| formula | space group | case | method | remark | result | experiment |
|---|---|---|---|---|---|---|
| CrB-type niobium monoboride | - | +4.5% (010) biaxial strain | DFT-PBEsol | - | V/N 12.0 Å³/atom | unstrained NbB (Cmcm): volume = 11.39 Å³/atom (diffraction) |
| ThSe2Cl2 | C2/m | +3% biaxial strain in the (001) plane, other dimensions held | rVV10 | - | theoretical E$_{gap}$ 0.78 eV | - |
| NbRh3Ge2 | P4/mmm | - | DFT-PBEsol | - | bulk modulus B 221 GPa | - |
| tetragonal diplatinum silicide | - | +2.4% (100) biaxial strain | HSE12 | without LO-TO splitting | highest-frequency Γ mode without LO–TO splitting 326 cm⁻¹ | - |
| Zn2HfO4 | C2/m | - | SevenNet-l3i5+D3(BJ) (machine-learned potential) | - | V/N 12.6 Å³/atom | - |
| Ti3Sn | Pm-3m | +0.8% biaxial strain in the (001) plane | DFT (r2SCAN) | without LO-TO splitting | highest-frequency Γ mode without LO–TO splitting 256 cm⁻¹ | - |
| La$_2$Br$_4$ICl | No. 38 | at 1 GPa | DFT (r2SCAN) | - | static ε$_r$ 9.2 | - |
| CaCu$_2$SiSe$_4$ | No. 121 | - | MACE-MPA-0 (machine-learned potential) | - | min. optical phonon freq. at Γ (imag. as negative) 38.31 cm⁻¹ | - |
| cesium potassium bismuth fluoride CsK$_2$BiF$_6$ | No. 146 | at 6 GPa | r²SCAN+D3(BJ) | - | orientationally averaged electronic relative permittivity ε$_r$,∞ 2.401; zero-frequency electronic refractive index (directional average) 1.549; extraordinary minus ordinary refractive index -0.021 | - |
| K2OsO2Br4 | I4/mmm | - | r²SCAN+D3(BJ)-ATM | - | V/N 26.4 Å³/atom | - |
| Ba$_3$SSe$_2$ | No. 71 | - | DFT (r2SCAN) | - | orientationally averaged electronic relative permittivity ε$_r$,∞ 4.635; zero-frequency electronic refractive index (directional average) 2.153 | - |
| Li$_2$ZnSiS$_4$ | No. 82 | - | DFT-PBEsol | - | V/N 19.0 Å³/atom | - |
| MnSc2S2Se2 | P1 | - | DFT (r2SCAN) | doubtful | harmonic average of the effective mass of holes over crystal directions 1.912 m_0 | - |
| Cs$_2$KRbSeS | No. 24 | - | DFT (r2SCAN) | - | maximum zone-centre vibrational frequency of the computational cell 156.4 cm⁻¹; mixing enthalpy with respect to P$\bar{4}$m2 Cs$_2$KRbS$_2$ and P$\bar{4}$m2 Cs$_2$KRbSe$_2$ 1.950 meV/atom | - |
| calcium zinc arsenide Ca$_2$ZnAs$_2$ | No. 36 | - | SevenNet-0 (machine-learned potential) | - | Debye temperature from elastic constants 247.5 K | - |
| LuGeS | No. 129 | - | DFT (r2SCAN) | - | mean density of states in a window of roughly ±0.2 eV centred on E$_F$ 0.267 states/eV per atom; direction-averaged Drude plasma frequency 5.781 eV; in-plane Drude plasma frequency 7.011 eV; ħω_p,c 1.401 eV; ρ$_{0λ}$ averaged over transport directions 16.13 10⁻¹⁶ Ω m²; in-plane ρλ product 11.21 10⁻¹⁶ Ω m² | - |
| silver zinc mercury iodide AgZnHgI$_5$ | No. 1 | - | rev-vdW-DF2 | - | V/N 39.0 Å³/atom | - |
| strontium aluminosilicate (SrAl$_2$Si$_2$O$_8$) | No. 147 | - | DFT (r2SCAN) | - | E$_{form}$ -3.31 eV atom⁻¹ | - |
| MgHfPd2 | Fm-3m | +1% biaxial strain in the (111) plane | DFT-PBEsol | - | mean density of states in a window of roughly ±0.2 eV centred on E$_F$ 0.577 states/eV per atom; average v$_F$ 6.043 10⁵ m/s; strain energy E$_s$ 2.301 meV/atom; mean biaxial stress (tension positive) 2.217 GPa | - |
| Li$_5$Ni intermetallic | No. 189 | - | hybrid DFT (HSE06) | - | bulk modulus B 24 GPa | - |
| MgRhPdGa intermetallic | No. 216 | - | DFT-PBEsol | - | bulk modulus B 157 GPa | - |
| RbVOCl$_4$ | No. 5 | - | SOGGA | - | bulk modulus B 9 GPa | - |
| scheelite SrWO4 | I41/a | +1.5% uniaxial strain along [110] | MACE-MPA-0 (machine-learned potential) | - | strain energy E$_s$ 0.853 meV/atom; uniaxial stress (+ tensile, − compressive) 1.163 GPa | - |
| MoNi$_2$ intermetallic | No. 227 | - | RPA@r²SCAN | - | E$_{form}$ 0.01 eV atom⁻¹ | - |